Calculated properties

At the r²SCAN+U+rVV10 level, Li5Ni2CoMn2O10 (P1) shows a computed bandgap of 1.73 eV.
At the HSE06 level, Na12Co4NbO4(CO3)4(PO4)3 (P1) shows a computed bandgap of 4.80 eV.
At the HSEsol level, Cu2MgGeTe4 (I-42m) shows a computed bandgap of 0.96 eV.
At the HSE06 level, wurtzite AlN (P63mc) shows a computed bandgap of 5.65 eV. When it is measured, the band gap is 6.28 eV.
At the PBE0 level, CsHf2Sb3O12 (R-3c) shows a computed bandgap of 5.72 eV.
At the r²SCAN level, colquiriite-type LiCaGaF6 shows a computed bandgap of 7.68 eV.
At the HSEsol level, CaZrGeO5 (P-1) shows a computed bandgap of 5.70 eV.
According to HSE06+D3, Ge5Te4Se (I4/mmm) has a computed bandgap of 0.16 eV.
According to HSE06, scheelite-type RbTcO4 has a computed bandgap of 5.15 eV.
According to B3LYP, Y8CrV7O32 (I-4) has a computed bandgap of 2.76 eV.
At the DD-r²SCANH with spin-orbit coupling level, Sc6MoO12 (R-3) shows a computed bandgap of 4.33 eV.
According to HSE06, Zn2GeO4 (P4122) has a computed bandgap of 3.70 eV. Measurements on Zn2GeO4 (willemite, R-3) find a band gap of 4.6 eV.
At the HSE06 level, iron aluminum silicide (Fe3Al2Si3) (P-1) shows a computed bandgap of 1.00 eV. Experiment gives it a band gap of 0.18 eV (polycrystal, Arrhenius plot of resistivity).
At the DD-RSH-CAM level, BeCN2 (I-4m2) shows a computed bandgap of 6.49 eV.
At the HSE06 level, rubidium copper tantalum selenide (RbCu2TaSe4) (Ama2) shows a computed bandgap of 2.64 eV.
At the HSE06 level, brizziite (NaSbO3) shows a computed bandgap of 4.75 eV. As measured, it has a band gap of 3.6 eV (ilmenite).
According to G0W0 with spin-orbit coupling, La12Bi3NbO28 (C2/m) has a computed bandgap of 3.56 eV.
According to HSE06, perovskite BaZrS3 (Pnma) has a computed bandgap of 1.80 eV. Experiment gives it a band gap of 1.7 eV (distorted perovskite, powder, photoluminescence and diffuse reflectance).
At the r²SCANh level, CaMg8Hg7Zn16S32 (P-42m) shows a computed bandgap of 2.77 eV.
At the r²SCAN level, Na2Pt3Ga5 intermetallic (Ibam) shows a computed bandgap of 0.00 eV.
According to r²SCAN+rVV10, thallium scandium sulfide (TlSc4S6) (Cmcm) has a computed bandgap of 0.00 eV.
According to r²SCANh, Cu8TiGe7O8N8 (Cm) has a computed bandgap of 2.16 eV.
According to r²SCAN, strontium gallium germanide (SrGa2Ge2) (P-3m1) has a computed bandgap of 0.00 eV.
At the r²SCAN+rVV10 level, Ba(NO3)Cl (Pnma) shows a computed bandgap of 3.66 eV.
At the HSE06 level, Ag16Ge7O20(CO4) (P1) shows a computed bandgap of 1.57 eV.
According to r²SCAN, Hf3Os intermetallic (Immm) has a computed bandgap of 0.00 eV.
According to r²SCAN, La5Ru3Al2 intermetallic (I213) (treated as non-magnetic) has a computed bandgap of 0.00 eV.
According to G0W0 with spin-orbit coupling, InSeS (P21/c) has a computed bandgap of 2.22 eV.
At the HSE06 level, FeSi-type RuSi (P213) shows a computed bandgap of 0.75 eV. In experiments on RuSi (P213), the band gap is 0.26 eV (electrical transport).
At the HSE06 level, potassium nickel phosphide (K2NiP2) (Cmcm) shows a computed bandgap of 1.85 eV.
According to HSE06, corundum-type In2S3 has a computed bandgap of 1.48 eV. In experiments on In2S3 (I41/amd), the band gap is 2.1 eV.
According to DD-r²SCANH, K3Nd(PO4)2 (P21/m) (remark: 4f levels left out) has a computed bandgap of 8.93 eV.